Computed values

S2 Se1 Sn3 [P-3m1], on the lattice of Pb3S2Se by HSE06@PBE (remark: doubtful: the step to a band edge, which was taken from another method's bands, may not hold here) -> calculated band gap 0.00 eV
Cd2 S1 Te1 [P-4m2] by PBE0 -> calculated smallest direct gap 1.937 eV
vacancy-ordered double perovskite caesium hexachloroplumbate(IV) [Fm-3m] by DFT-PBE -> calculated band gap 1.41 eV
Al3 C1 Ni9 [P4/mmm] by DFT-PBE -> lattice constant a 3.708 Å, lattice constant c 10.53 Å, density 7.122 g/cm³, mean distance to the nearest neighbour 2.238 Å, shortest distance from Ni to its first shell of neighbours 1.854 Å, longest distance from Ni to its first shell of neighbours 2.622 Å
Fe2PtPd9 [P4/mmm] by PET-OMat-S (machine-learned potential) -> elastic constant C44 87.11 GPa
InGaZnO4 [R3m] by PBE0 -> calculated band gap 3.85 eV; vs experiment: InGaZnO4 (R-3m): band gap = 3.27 eV (powder, optical gap)
barium aluminum niobate (Ba2AlNbO6) [P4/mmm] by MACE-MPA-0 (machine-learned potential) -> bulk modulus 144 GPa
Br2 O1 Sr2 [Cmmm] by DFT-PBE (remark: doubtful) -> hole mass (harmonic mean over directions) 1.496 m_e